Computed values

At the PBEsol level, CsMg4P2As (space group P4/mmm) shows a computed widest gap in the density of states around EF of 1.103 eV and a computed highest occupied to lowest unoccupied eigenvalue gap of 1.103 eV.
According to HSE06, a Ca dopant on a Ta site (Ca_Ta) in magnesium tantalum oxide MgTa2O6 (space group #136) (site fraction 1/8) has a computed widest gap in the density of states around EF of 2.731 eV, a computed highest occupied to lowest unoccupied eigenvalue gap of 0.000 eV, a net μ_spin per cell of 2.999 μB and a largest atomic spin magnetic moment of 0.637 μB. When MgTa2O6 (P42/mnm) is measured, the optical gap is 4.28 eV (at an unstated temperature, from the absorption edge in transmission, on a single crystal).
According to PBEsol, a Ge dopant on a Ni site (Ge_Ni) in nickel tantalum oxide NiTa2O6 (space group #136) (site fraction 1/4) (remark: doubtful: the moment doesn't fit the electron count, so bands are partly filled on this k-mesh) has a computed widest gap in the density of states around EF of 0.519 eV and a computed highest occupied to lowest unoccupied eigenvalue gap of 0.000 eV.
According to HSE06, an Ag dopant on an In site (Ag_In) in roquesite (CuInS2) (site fraction 1/8) has a computed widest gap in the density of states around EF of 1.024 eV and a computed highest occupied to lowest unoccupied eigenvalue gap of 0.000 eV. As measured, undoped CuInS2 (chalcopyrite, I-42d) has a band gap of 1.54 eV.
According to mBJ, the magnesium zinc oxide Mg5Zn3O8 (space group #6) has a computed widest gap in the density of states around EF of 4.487 eV and a computed highest occupied to lowest unoccupied eigenvalue gap of 4.487 eV.
At the r2SCAN level, a P dopant on a Si site (P_Si) in Ge5 Si1 (space group #12) (site fraction 1/6) shows a computed widest gap in the density of states around EF of 0.469 eV and a computed highest occupied to lowest unoccupied eigenvalue gap of 0.000 eV.
At the HSE06 level, a W dopant on a Si site (W_Si) in CdI2-type SiS2 (site fraction 1/24) shows a computed widest gap in the density of states around EF of 1.325 eV, a computed highest occupied to lowest unoccupied eigenvalue gap of 1.325 eV, a net μ_spin per cell of 2 μB and a largest atomic spin magnetic moment of 1.074 μB.
At the HSE06 level, the indium aluminum arsenide In5Al3As8 (space group #160) shows a computed widest gap in the density of states around EF of 1.050 eV and a computed highest occupied to lowest unoccupied eigenvalue gap of 1.050 eV.
According to HSE06, delafossite AgInO2 has a computed widest gap in the density of states around EF of 1.649 eV and a computed highest occupied to lowest unoccupied eigenvalue gap of 1.649 eV. In the lab, AgInO2 (R-3m) shows a band gap of 1.92 eV (α, delafossite).
At the DD-RSH-CAM level, wurtz-kesterite Ag2ZnSiS4 shows a computed widest gap in the density of states around EF of 3.474 eV and a computed highest occupied to lowest unoccupied eigenvalue gap of 3.474 eV. In the lab, it shows a band gap of 3.28 eV (monoclinic, direct).
At the r2SCAN level, an Al dopant on a Ge site (Al_Ge) in Ag2 Fe1 Ge1 Se4 (space group #6) (site fraction 1/4) shows a computed widest gap in the density of states around EF of 0.381 eV and a computed highest occupied to lowest unoccupied eigenvalue gap of 0.000 eV.
At the HSE06 level, a neutral H vacancy defect (Vac_H) in potassium sodium chromium hydride K2NaCrH6 (space group #225) (supercell of 30 atoms) shows a computed widest gap in the density of states around EF of 1.848 eV, a computed highest occupied to lowest unoccupied eigenvalue gap of 1.848 eV, a net μ_spin per cell of 10 μB and a largest atomic spin magnetic moment of 3.476 μB.
At the HSE06 level, neutral Ac on the Y site (Ac_Y) in sodium actinium yttrium selenide Na2AcYSe4 (space group #10) (supercell of 32 atoms) shows a computed widest gap in the density of states around EF of 2.920 eV and a computed highest occupied to lowest unoccupied eigenvalue gap of 2.920 eV.
At the HSE06 level, a Hg dopant on an Ag site (Hg_Ag) in Ag1 As2 Ga3 Se2 (space group #115) (site fraction 1/4) shows a computed widest gap in the density of states around EF of 0.676 eV and a computed highest occupied to lowest unoccupied eigenvalue gap of 0.000 eV.
At the HSE06 level, Ag substituting for Cu in Na5CuO2S (space group P4/mmm) (1 in 4) shows a computed widest gap in the density of states around EF of 3.130 eV and a computed highest occupied to lowest unoccupied eigenvalue gap of 3.130 eV.
At the HSE06+SOC level, the lead oxide Pb3O4 (space group #135) shows a computed widest gap in the density of states around EF of 2.085 eV and a computed highest occupied to lowest unoccupied eigenvalue gap of 2.085 eV. Measurements on it find a band gap of 2.14 eV (red lead).
According to SG4, Sn substituting for Te in CuAlTe2 (space group I-42d) (1 in 16) has a computed widest gap in the density of states around EF of 0.677 eV and a computed highest occupied to lowest unoccupied eigenvalue gap of 0.000 eV. Experiment gives undoped CuAlTe2 (I-42d) a band gap of 2.06 eV (approximate).
At the PBEsol level, a Cl dopant on a Te site (Cl_Te) (site 2 of 2) in Cd3 S4 Te2 Zn3 (space group #156) (site fraction 1/8) shows a computed widest gap in the density of states around EF of 0.222 eV and a computed highest occupied to lowest unoccupied eigenvalue gap of 0.000 eV.
According to HSE06, a Sc dopant on a Ba site (Sc_Ba) in SrSi2-type BaSi2 (site fraction 1/8) has a computed widest gap in the density of states around EF of 0.297 eV and a computed highest occupied to lowest unoccupied eigenvalue gap of 0.000 eV. Experimentally, undoped BaSi2 (orthorhombic) has a band gap of 1.3 eV (polycrystal, resistivity vs temperature).
According to PBE0+SOC, Zr substituting for Sn in rutile SnO2 (space group P42/mnm) (12.5% Zr) has a computed widest gap in the density of states around EF of 4.103 eV and a computed highest occupied to lowest unoccupied eigenvalue gap of 4.103 eV. In the lab, undoped SnO2 (rutile, P42/mnm) shows a band gap of 3.7 eV (0 K).
According to HSE06, Se substituting for I in CsCaI3 (space group R-3c) (1 in 18) has a computed widest gap in the density of states around EF of 2.952 eV, a computed highest occupied to lowest unoccupied eigenvalue gap of 1.394 eV, a net μ_spin per cell of 1 μB and a largest atomic spin magnetic moment of 0.699 μB.
According to HSEsol, a P dopant on an O site (P_O) (next to 2 Al) in strontium aluminum oxide Sr3Al2O6 (space group #139) (site fraction 1/24) has a computed widest gap in the density of states around EF of 1.867 eV, a computed highest occupied to lowest unoccupied eigenvalue gap of 1.867 eV, a net μ_spin per cell of 1 μB and a largest atomic spin magnetic moment of 0.438 μB. In experiments on undoped Sr3Al2O6 (Pa-3), the band gap is 6.3 eV.
At the GW (G₀W₀@r2SCAN) level, a Se dopant on a S site (Se_S) in Cl1 S1 Sr1 Tl1 (space group #160) (site fraction 1/7) shows a computed widest gap in the density of states around EF of 4.072 eV and a computed highest occupied to lowest unoccupied eigenvalue gap of 4.072 eV.
At the HSE06 level, a Cl dopant on a S site (Cl_S) (site 3 of 3) in rubidium thallium sulfide RbTlS5 (space group #8) (site fraction 1/20) shows a computed widest gap in the density of states around EF of 1.187 eV, a computed highest occupied to lowest unoccupied eigenvalue gap of 1.187 eV, a net μ_spin per cell of 1 μB and a largest atomic spin magnetic moment of 0.222 μB.
According to TASK, As2 Ge1 Te4 (space group #166) has a computed widest gap in the density of states around EF of 0.343 eV and a computed highest occupied to lowest unoccupied eigenvalue gap of 0.343 eV.
According to HSE06, a neutral O vacancy defect (Vac_O) (site 1 of 3) in In1 Na3 O8 P2 (space group #12) (supercell of 42 atoms) has a computed widest gap in the density of states around EF of 4.431 eV and a computed highest occupied to lowest unoccupied eigenvalue gap of 4.431 eV.
At the HSE06 level, neutral La on the Au site (La_Au) in Au1 La1 O1 S1 (space group #67) (supercell of 32 atoms) shows a computed widest gap in the density of states around EF of 0.893 eV and a computed highest occupied to lowest unoccupied eigenvalue gap of 0.893 eV.
According to B3LYP, a neutral Cl vacancy defect (Vac_Cl) in francium sodium iron chloride Fr2NaFeCl6 (space group #225) (supercell of 30 atoms) has a computed widest gap in the density of states around EF of 0.844 eV, a computed highest occupied to lowest unoccupied eigenvalue gap of 0.735 eV, a net μ_spin per cell of 14 μB and a largest atomic spin magnetic moment of 4.114 μB.
At the HSE06 level, a neutral W-on-Zr antisite in ZrW2O8 (space group Pmn21) (44-atom cell) shows a computed widest gap in the density of states around EF of 3.018 eV, a computed highest occupied to lowest unoccupied eigenvalue gap of 1.307 eV, a net μ_spin per cell of 2 μB and a largest atomic spin magnetic moment of 0.955 μB. Experimentally, undoped ZrW2O8 (P213) has a band gap of 4.0 eV.
At the HISS level, the cadmium tin zinc oxide CdSn3Zn2O6 (space group #6) shows a computed widest gap in the density of states around EF of 1.216 eV and a computed highest occupied to lowest unoccupied eigenvalue gap of 1.216 eV.
At the vdW-DF-cx level, a Sb dopant on a Sn site (Sb_Sn) in potassium tin hafnium selenide K2SnHfSe4 (space group #10) (site fraction 1/4) shows a computed widest gap in the density of states around EF of 0.490 eV and a computed highest occupied to lowest unoccupied eigenvalue gap of 0.000 eV.
At the r2SCAN+rVV10 level, a Cr dopant on a Ti site (Cr_Ti) in LiNbO3-type ZnTiO3 (space group #161) (site fraction 1/8) (remark: doubtful) shows a computed widest gap in the density of states around EF of 1.208 eV. As measured, undoped ZnTiO3 (R-3) has a band gap of 3.06 eV.